| compound | symmetry | system | functional | remark | total magnetic moment per atom [μB/atom] | measured |
|---|---|---|---|---|---|---|
| Fe3Mn | P4/mmm, No. 123 | - | PBEsol | - | 1.8 | - |
| VCuLiF6 | P312, No. 149 | - | r2SCAN | doubtful | 0.1 | - |
| Eu3SnZnTe5 | R3m | +3% biaxial strain in the (0001) plane, other dimensions held | HSE06 | - | 2.1 | - |
| LaMnTiSn2 | I-4m2 | - | MS-PBEl | doubtful | 0.4 | - |
| CoPd2 | Cmcm | - | r2SCAN | - | 0.9 | - |
| Ga2Fe2Ca2C | C2/m, No. 12 | - | TM | - | 0.1 | - |
| FeIr3 | Pm-3m | +2.25% uniaxial strain along [110] | OFR2 | - | 0.0 | - |
| Ga3AgFe2 | P4/mmm, No. 123 | AFM, alternating (110) planes | EV93 | - | 0.0 | - |
| CrCoPt6 | P4mm | +2% biaxial strain in the (001) plane | r2SCAN | - | 0.0 | - |
| CrPt5 | P4/mmm | +1% biaxial strain in the (001) plane, other dimensions held | LDA | doubtful | 0.0 | - |
| Ti2Si2O7 | C2/m, No. 12 | - | PBEsol+SOC | - | 0.2 | - |
| FeLiCs2C6N6 | Fm-3m, No. 225 | - | LDA | - | 0.1 | - |
| CrPd2Te4 | C2/m, No. 12 | udud magnetic order | PBEsol | - | 0.0 | - |
| CuFr2Cl5 | P4/mmm, No. 123 | -1.5% biaxial strain parallel to (001) | r2SCAN | doubtful: the k-mesh, or the interpolation on it, may be too coarse | 0.1 | - |
| Co4NbTa | P-3m1, No. 164 | ordered P-3m1 structure with 38% unlike-atom pairs | PBEsol | - | 0.2 | - |
| Cu3FeSe2S2 | Cmm2 | - | WC | - | 0.4 | - |
| D019 Co3Mo | P63/mmc, No. 194 | +1% (0001) biaxial strain, out-of-plane dimension fixed | PBEsol+SOC | - | 0.2 | - |
| CeAuGe | P63mc | -2.4% biaxial strain in the (11-20) plane, other dimensions held | r2SCAN | - | 0.3 | - |
| Fe2InSi | P4/mmm | spins alternating (100) planes | HISS | - | 0.0 | - |
| MnBa2O3 | P-3m1, No. 164 | pressurized to 16 GPa | optB86b-vdW | - | 0.8 | - |
| CoFeCrYC | Pmmm, No. 47 | -4.5% biaxial strain parallel to (001) | LDA | - | 0.0 | - |
| Cr4V9 | R-3m, No. 166 | keeping the V9W4 lattice | r2SCAN | doubtful | 0.0 | - |
| MgNiGaO4 | Imma | +1% biaxial strain in the (100) plane, other dimensions held | r2SCAN | - | 0.1 | - |
| Co2Pd2Ni3 | Cm | +4.5% shear strain between [010] and [100] | PBEsol | - | 0.9 | - |
| MnMgBr6 | P312, No. 149 | - | AM05 | - | 0.4 | - |
| DyCd3 | Fm-3m, No. 225 | - | PBEsol | not the ground state | 1.2 | - |
| Pt3PdCo4 | Cm, No. 8 | applied [100]–[010] shear of +1.5% | SOGGA | - | 1.1 | - |
| Ni2In-type SnMn2 | - | spin-polarized, FM | r2SCAN-L | - | 2.0 | SnMn2 (P63/mmc): saturation moment per atom = 0.9 μB |
| MnFe2Si | P4/mmm | - | PBEsol | - | 0.8 | MnFe2Si (Fm-3m): saturation moment per atom = 0.4625 μB (2 K, spontaneous magnetization) |
| Fe4C2AsSe | P-6m2, No. 187 | - | r2SCAN | - | 0.8 | - |
| CrTi2CN2 | Fmm2, No. 42 | pressurized to 8 GPa | PBEsol | - | 0.0 | - |
| NiPtCoFe | Pmmm, No. 47 | - | r2SCAN | - | 1.5 | NiPtCoFe (alloy, Fm-3m): saturation moment per atom = 1.452 μB (50 K, isothermal magnetization) |